Simulation summary

Task: estimate the optB86b-vdW result for Sc2Al in P63/mmc, No. 194.
Answer: net magnetization 0.00 Bohr magnetons per atom

Q: What does vdW-DF2 give for MAX-phase V2GeC?
A: The net magnetization is 0.00 Bohr magnetons per atom.

Q: What does rev-vdW-DF2 give for IrSi3 in P63mc, No. 186?
A: The net magnetization is 0.00 Bohr magnetons per atom.

Task: estimate the B3LYP result for alpha-GdC2 (remark: in its own antiferromagnetic order).
Answer: net magnetization 0.00 Bohr magnetons per atom

Q: What does DFT (PBE) give for B19 TiPt in Pmma?
A: The net magnetization is 0.00 Bohr magnetons per atom.

Task: estimate the PBE+D3 result for δ-MoN in P63mc, No. 186.
Answer: net magnetization 0.00 Bohr magnetons per atom

Q: What does revPBE give for PdCrO2 in R-3m, No. 166 (remark: in its own antiferromagnetic order)?
A: The net magnetization is 0.00 Bohr magnetons per atom.

Q: What does r²SCAN+D3 give for Ca2Fe2O5 in Pnma, No. 62 (remark: in its own antiferromagnetic order)?
A: The net magnetization is 0.00 Bohr magnetons per atom.

Task: estimate the DFT (PBE) result for GdScS3 in Pnma (remark: in its own antiferromagnetic order).
Answer: net magnetization 0.00 Bohr magnetons per atom

Task: estimate the LAK result for V2CAs in P63/mmc.
Answer: net magnetization 0.00 Bohr magnetons per atom

Q: What does BLYP give for L12 Zr3Al?
A: The net magnetization is 0.00 Bohr magnetons per atom.

In experiments on Co2TiGa (Fm-3m), the saturation moment per atom is 0.1875 μB.
Q: What does PBE0 give for Co2TiGa in Fm-3m, No. 225 (remark: in its own antiferromagnetic order)?
A: The net magnetization is 0.00 Bohr magnetons per atom.

Q: What does r²SCAN+U give for NaV2O4 in C2/c, No. 15?
A: The net magnetization is 0.43 Bohr magnetons per atom.

Q: What does MS2 give for rutile-type MnF2 (remark: in its own antiferromagnetic order)?
A: The net magnetization is 0.00 Bohr magnetons per atom.

In the lab, Co2B (I4/mcm) shows a saturation moment per atom of 0.507 μB (Al2Cu type, bulk magnetic measurements).
Q: What does r²SCAN+D4 give for Co2B in I4/mcm, No. 140?
A: The net magnetization is 0.88 Bohr magnetons per atom.

Task: estimate the vdW-DF2 result for Heusler Ni2VSn (remark: in its own antiferromagnetic order).
Answer: net magnetization 0.00 Bohr magnetons per atom

Task: estimate the vdW-DF-cx result for MnPS3 in C2/m, No. 12 (remark: in its own antiferromagnetic order).
Answer: net magnetization 0.00 Bohr magnetons per atom

Task: estimate the optB88-vdW result for Ti5Ge3 in P63/mcm, No. 193.
Answer: net magnetization 0.00 Bohr magnetons per atom

Task: estimate the RPBE result for Mn15Si26 in I-42d, No. 122.
Answer: net magnetization 0.02 Bohr magnetons per atom

Task: estimate the optB86b-vdW result for filled skutterudite LaRu4P12.
Answer: net magnetization 0.00 Bohr magnetons per atom

Q: What does revPBE give for IrO2 in P42/mnm?
A: The net magnetization is 0.00 Bohr magnetons per atom.

Q: What does DFT-LDA give for MgCu2-type CeAl2?
A: The net magnetization is 0.21 Bohr magnetons per atom.

Q: What does BEEF-vdW give for CuCd(SeO3)2 in P21/c (remark: in its own antiferromagnetic order)?
A: The net magnetization is 0.00 Bohr magnetons per atom.

Task: estimate the PBE+D3 result for siderite (FeCO3) in R-3c (remark: D3 may have made this false; in its own antiferromagnetic order).
Answer: net magnetization 0.00 Bohr magnetons per atom